LMBJ gives MgCdZn2Se2S2 (C2) (-2.25% biaxial strain in the (001) plane) a calculated energy gap of 3.1 eV.
DFT (PBEsol) predicts that D022 Al3Ti (I4/mmm) has a N(E) within ~0.2 eV of E_F of 0.434 states/eV per atom, an average electron speed at the Fermi level of 4.638 10⁵ m/s, a G_VRH of 92.12 GPa, a modulus of elasticity (Hill average) of 216.7 GPa, an elastic stiffness coefficient c11 of 201.8 GPa and an elastic stiffness coefficient c12 of 90.04 GPa. Experimentally, it has a shear modulus of 93 GPa (tI8, polycrystal, average of single-crystal constants), a Young's modulus of 220 GPa (nanoindentation), a C11 of 217.7 GPa (tetragonal, single crystal) and a C12 of 57.7 GPa (tetragonal, single crystal).
DFT (LDA) predicts that 1T-S2V (P-3m1) (uniaxial [11-20] strain of +2.4%) has a N(E) within ~0.2 eV of E_F of 0.702 states/eV per atom, an average electron speed at the Fermi level of 3.328 10⁵ m/s, a maximum spin magnetic moment on a single atom of 0.000 Bohr magnetons and a spin polarisation of the electronic states near the Fermi level of 2.63 %.
DFT (r2SCAN) predicts that Cu2Ta3 (I4/mmm) has a ρ(300 K) of 24 uOhm cm.
SCAN+rVV10 gives Si3Ge2Sn (P3m1) (-2.4% uniaxial strain along [0001]) a cell volume per atom of 22 Å3/atom.
DFT (PBEsol) gives Co4Ge2Mn3 (P-3m1) a ρ of 8.883 g/cc, an average nearest-neighbor distance ⟨d_NN⟩ of 2.435 angstrom, a lattice parameter along the a axis of 3.988 angstrom, a c-axis lattice parameter of 7.406 angstrom and an avg. NN distance at the Mn site (8 neighbors) of 2.456 angstrom.
HISS+SOC predicts that Cu2NaSe4V (P-42m) (constrained to the AgCu2VSe4 lattice) has a calculated direct band gap of 2.405 eV.
DFT (PBEsol) predicts that AgAlSO5 (C2/c) has a lowest zone-center optical phonon frequency (negative if imaginary) of 52.14 cm^-1, a mean clamped-ion dielectric constant of 3.443 and a directionally averaged long-wavelength refractive index of 1.855.
MACE-MPA-0 (machine-learned potential) gives ordered Sn0.375Ge0.375Si0.25 (P3m1) (remark: without LO-TO splitting) a top zone-centre optical mode of 361 cm^-1.
PET-OMat-S (machine-learned potential) gives CdCu2SSeSiTe2 (Cm) a G_VRH of 21.57 GPa, a modulus of elasticity (Hill average) of 57.09 GPa, a Γ-point frequency of the computational cell's topmost phonon branch of 414.6 cm^-1, an excess enthalpy over a mechanical mixture of Cm Cu2CdSiSTe3 and Cm Cu2CdSiSSe3 of 15.82 meV/atom, a Poisson's ratio (Hill) of 0.323 and a polycrystalline P-wave velocity of 3.945 km/s.
hybrid DFT (HSE06) predicts that ordered Sn0.875Si0.125 (P-43m) (remark: doubtful: it includes the strain energy of another functional's geometry) has a formation energy per atom of 0.1 eV/atom.
DFT (PBEsol) gives AsCd3HgP3Sb4 (Cm) a calculated energy gap of 0.0 eV.
HSE06+D3(BJ) gives GaInSTe (P-3m1) a calculated energy gap of 0.5 eV.
DFT (r2SCAN) gives AgInMg2S4 (Cm) a G_VRH of 17.39 GPa, a modulus of elasticity (Hill average) of 47.29 GPa, a Poisson's ratio (Hill) of 0.359, a polycrystalline P-wave velocity of 4.741 km/s and a S-wave velocity of the polycrystalline material of 2.220 km/s.
r2SCAN+D3(BJ) predicts that tetragonal scheelite BiVO4 (I41/a) (+2% uniaxial strain along [001]) (remark: without LO-TO splitting) has a top zone-centre optical mode of 829 cm^-1. Experiment gives unstrained BiVO4 (C2/c) a highest zone-centre phonon of 831 cm⁻¹ (295 K, Raman scattering).
hybrid DFT (HSE06) gives N2PSTi4 (P-6m2) a formation energy per atom of -1.6 eV/atom.
r2SCAN+SOC predicts that NbZr2CN2 (I4mm) (on the lattice of HfZr2CN2) has a calculated energy gap of 0.0 eV.
vdW-DF gives BrCdS2Sb (C2/m) a cell volume per atom of 27 Å3/atom. Experimentally, BrCdS2Sb (C2/m) has a volume of 24.56 Å³/atom (293 K, diffraction).
CHGNet 0.3.0 (machine-learned potential) predicts that WO3 (Pm-3m) (+4.5% shear strain between [001] and [110]) has a lowest zone-center optical phonon frequency (negative if imaginary) of -177.8 cm^-1.
DFT (LDA) gives HfPt4Se9Te (P3m1) a N(E) within ~0.4 eV of E_F of 0.286 states/eV per atom.
PBEsol0 predicts that Al2As5Ga2In (I-4m2) has a calculated energy gap of 2.1 eV.
r2SCAN+D3(BJ) gives SiP (R-3m) a lattice parameter along the a axis of 3.516 angstrom, a c-axis lattice parameter of 22.62 angstrom, a ρ of 2.430 g/cc and an average nearest-neighbor distance ⟨d_NN⟩ of 2.255 angstrom. Experimentally, SiP (Cmc21) has a density of 2.4 g/cm³ (powder).
MACE-MPA-0 (machine-learned potential) gives AgAlGeS4 (I-4) a cell volume per atom of 23 Å3/atom.
BEEF-vdW gives CsNa2CuS2 (I4/mmm) a cell volume per atom of 29 Å3/atom.
hybrid DFT (HSE06) gives SrCuSn2Si (I4mm) a N(E) within ~0.2 eV of E_F of 0.203 states/eV per atom.
PBEsol+DMFT predicts that CGaSc2Ti (P4/mmm) has a maximum long-time d-shell magnetic moment in the paramagnetic phase of 0.192 Bohr magnetons, a largest unscreened (instantaneous) d-shell local moment of 1.586 Bohr magnetons and a quasiparticle mass renormalisation of 1.139.
r2SCAN+D3(BJ) gives InBiSb2Se2Te4 (Pm) (remark: without LO-TO splitting) a top zone-centre optical mode of 179 cm^-1.
PBEsol+DMFT gives H6NaRuY (F-43m) a maximum long-time d-shell magnetic moment in the paramagnetic phase of 0.022 Bohr magnetons and a largest unscreened (instantaneous) d-shell local moment of 1.279 Bohr magnetons.
SevenNet-l3i5+D3(BJ) (machine-learned potential) gives I2NbO (C2) a formation energy per atom of -1.5 eV/atom.
hybrid DFT (HSE06) predicts that In4PAs3 (P-4m2) has a calculated direct band gap of 0.625 eV.
r2SCAN+D3(BJ) predicts that HgNa2Se2 (I4/mmm) has a mean clamped-ion dielectric constant of 4.215 and a directionally averaged long-wavelength refractive index of 2.053.
DFT (r2SCAN) predicts that ordered ZnSe0.5Te0.5 (Pmn21) has a formation energy per atom of -0.7 eV/atom.